Simulation summary

Zn5Ga2S8 (I-4m2, tetragonal) was studied in r2SCAN (remark: without LO-TO splitting), where its maximum zone-center phonon frequency (no LO-TO splitting) equals 371 1/cm. Within HSE06, WMoC2 (Pmm2) (remark: without LO-TO splitting) is found to have a maximum zone-center phonon frequency (no LO-TO splitting) of 705 1/cm. Within PBEsol, Ag6TeO6 (R-3) (remark: without LO-TO splitting) is found to have a maximum zone-center phonon frequency (no LO-TO splitting) of 593 1/cm. NbMo4Pt2Al (P-4m2, tetragonal) was studied in HSE06 (remark: without LO-TO splitting), where its maximum zone-center phonon frequency (no LO-TO splitting) equals 480 1/cm. L12 Pt3Pd (on the lattice of Pt3Ag) was studied in PBEsol (remark: without LO-TO splitting), where its maximum zone-center phonon frequency (no LO-TO splitting) equals 197 1/cm. calcium monotelluride (P63/mmc, hexagonal) (+1.5% uniaxial strain along [1-100]) was studied in PBEsol (remark: without LO-TO splitting), where its maximum zone-center phonon frequency (no LO-TO splitting) equals 250 1/cm. CdZn2S2Se (C222, orthorhombic) (+1% biaxial strain in the (001) plane) was studied in r2SCAN (remark: without LO-TO splitting), where its maximum zone-center phonon frequency (no LO-TO splitting) equals 312 1/cm. In the lab, NiSi (Pnma) shows a highest zone-centre phonon of 398 cm⁻¹ (film, Raman scattering at room temperature). Within PET-OMAD-S (machine-learned potential), MnP-type nickel monosilicide (-1% biaxial strain in the (100) plane) (remark: without LO-TO splitting) is found to have a maximum zone-center phonon frequency (no LO-TO splitting) of 416 1/cm.